First-principles data

Li2CaTiO4 (I-42m) | r2SCAN meta-GGA | ε_inf: 3.52 | lowest optical phonon frequency ω_opt(Γ): 190 cm⁻¹ | maximum phonon frequency ω_max at Γ (with NAC): 836 cm⁻¹
PbK2O3 (Cmc2_1) | r2SCAN meta-GGA | ε_inf: 3.43 | lowest optical phonon frequency ω_opt(Γ): 77 cm⁻¹ | maximum phonon frequency ω_max at Γ (with NAC): 618 cm⁻¹ | average polar-mode frequency ⟨ω⟩: 178 cm⁻¹
In2MgPb4O8 (P-1) | r2SCAN meta-GGA | ε_inf: 5.56 | lowest optical phonon frequency ω_opt(Γ): 47 cm⁻¹ | maximum phonon frequency ω_max at Γ (with NAC): 596 cm⁻¹
Be2ThB2O7 (Pmn21) | r2SCAN meta-GGA | ε_inf: 3.83 | lowest optical phonon frequency ω_opt(Γ): 63 cm⁻¹ | maximum phonon frequency ω_max at Γ (with NAC): 1202 cm⁻¹ | average polar-mode frequency ⟨ω⟩: 116 cm⁻¹
La2SiCl2 (R-3m) | r2SCAN meta-GGA | ε_inf: 10.94
MgO2 (P6_3/mmc) | HSE06 hybrid DFT | ε_inf: 2.74 | lowest optical phonon frequency ω_opt(Γ): 106 cm⁻¹ | maximum phonon frequency ω_max at Γ (with NAC): 1042 cm⁻¹
KI3Cl2 (P2_1/m) | r2SCAN meta-GGA | ε_inf: 4.01
Zn(SCN)2 (Fdd2) | r2SCAN meta-GGA | ε_inf: 2.38 | lowest optical phonon frequency ω_opt(Γ): 14 cm⁻¹ | maximum phonon frequency ω_max at Γ (with NAC): 2218 cm⁻¹
NaN3 (C2/m) | r2SCAN meta-GGA | ε_inf: 2.33 | wavenumber of the softest optical phonon: 128 cm⁻¹ | maximum phonon frequency ω_max at Γ (with NAC): 2273 cm⁻¹ | 1/ε_∞ − 1/ε_0: 0.213 [measured: NaN3 (R-3m): electronic permittivity 2.2]
Ca3AsN (Pm-3m) | r2SCAN meta-GGA | ε_inf: 7.81 | lowest optical phonon frequency ω_opt(Γ): 98 cm⁻¹ | maximum phonon frequency ω_max at Γ (with NAC): 476 cm⁻¹ | average polar-mode frequency ⟨ω⟩: 110 cm⁻¹
Na3BF6 (P2_1/m) | r2SCAN meta-GGA | ε_inf: 1.78
BeC2N2 (P-43m) | r2SCAN meta-GGA | ε_inf: 2.36 | lowest optical phonon frequency ω_opt(Γ): 103 cm⁻¹ | maximum phonon frequency ω_max at Γ (with NAC): 2310 cm⁻¹ | average polar-mode frequency ⟨ω⟩: 585 cm⁻¹
Li2CsBN2 (I4/mmm) | DFT (PBEsol) | ε_inf: 4.27 | lowest optical phonon frequency ω_opt(Γ): 137 cm⁻¹ | maximum phonon frequency ω_max at Γ (with NAC): 1708 cm⁻¹ | 1/ε_∞ − 1/ε_0: 0.168
cubic BAs (F-43m) | r2SCAN meta-GGA | ε_inf: 9.32 | lowest optical phonon frequency ω_opt(Γ): 698 cm⁻¹ | maximum phonon frequency ω_max at Γ (with NAC): 700 cm⁻¹ | 1/ε_∞ − 1/ε_0: 0.0006
BeBF5 (Cc) | r2SCAN meta-GGA | ε_inf: 1.78
SnP2S6 (R3) | r2SCAN meta-GGA | ε_inf: 6.22 [measured: electronic permittivity 4.551 (single crystal, along c, constant term A)]
La2ZnO4 (Cmce) | r2SCAN meta-GGA | ε_inf: 4.71 | lowest optical phonon frequency ω_opt(Γ): 38 cm⁻¹ | maximum phonon frequency ω_max at Γ (with NAC): 672 cm⁻¹ | lowest polar phonon frequency: 49 cm⁻¹
Li3PS4 (R3m) | r2SCAN meta-GGA | ε_inf: 4.43 | lowest optical phonon frequency ω_opt(Γ): 70 cm⁻¹ | maximum phonon frequency ω_max at Γ (with NAC): 584 cm⁻¹ | average polar-mode frequency ⟨ω⟩: 82 cm⁻¹
In2Ca5Sb6 (Pbam) | r2SCAN meta-GGA | ε_inf: 12.72 | lowest optical phonon frequency ω_opt(Γ): 32 cm⁻¹ | maximum phonon frequency ω_max at Γ (with NAC): 216 cm⁻¹
CuBC4N4 (P-43m) | r2SCAN meta-GGA | ε_inf: 3.12 | lowest optical phonon frequency ω_opt(Γ): 83 cm⁻¹ | maximum phonon frequency ω_max at Γ (with NAC): 2315 cm⁻¹
NaInC2O6 (C2/c) | HSE06 hybrid DFT | ε_inf: 2.61 | lowest optical phonon frequency ω_opt(Γ): 80 cm⁻¹ | maximum phonon frequency ω_max at Γ (with NAC): 1663 cm⁻¹
MoBi2O6 (Aea2) | r2SCAN meta-GGA | ε_inf: 5.97
PtRb2Se2 (Immm) | r2SCAN meta-GGA | ε_inf: 5.42
α-AlF3 (R-3c) | r2SCAN meta-GGA | ε_inf: 1.96
kalsilite (AlKSiO4) (P6_3) | r2SCAN meta-GGA | ε_inf: 2.37
CaB3O5F (P2_1) | r2SCAN meta-GGA | ε_inf: 2.49 | lowest optical phonon frequency ω_opt(Γ): 52 cm⁻¹ | maximum phonon frequency ω_max at Γ (with NAC): 1572 cm⁻¹
ZrCl3 (C2/m) | r2SCAN meta-GGA | ε_inf: 4.38
TiBa2O4 (Fmm2) | r2SCAN meta-GGA | ε_inf: 4.63 | lowest optical phonon frequency ω_opt(Γ): 99 cm⁻¹ | maximum phonon frequency ω_max at Γ (with NAC): 623 cm⁻¹ | average polar-mode frequency ⟨ω⟩: 162 cm⁻¹
AgBC4N4 (P-43m) | r2SCAN meta-GGA | ε_inf: 2.44 | lowest optical phonon frequency ω_opt(Γ): 39 cm⁻¹ | maximum phonon frequency ω_max at Γ (with NAC): 2321 cm⁻¹
Li3BN2 (C2/m) | DFT-LDA | ε_inf: 3.98 | lowest optical phonon frequency ω_opt(Γ): 74 cm⁻¹ | maximum phonon frequency ω_max at Γ (with NAC): 1841 cm⁻¹ | total hyperbolic bandwidth: 547 cm⁻¹
Hf3HF11 (Ibam) | r2SCAN meta-GGA | ε_inf: 3.22 | wavenumber of the softest optical phonon: -1004 cm⁻¹ | maximum phonon frequency ω_max at Γ (with NAC): 1075 cm⁻¹ | maximum refractive index n over all polarization directions: 2.06 | largest principal component of the Born dynamical charge on hafnium: 8.82 e
ordered In0.5Ga1.5Se3 (P1) | r2SCAN meta-GGA | ε_inf: 6.67 | lowest optical phonon frequency ω_opt(Γ): 46 cm⁻¹ | maximum phonon frequency ω_max at Γ (with NAC): 296 cm⁻¹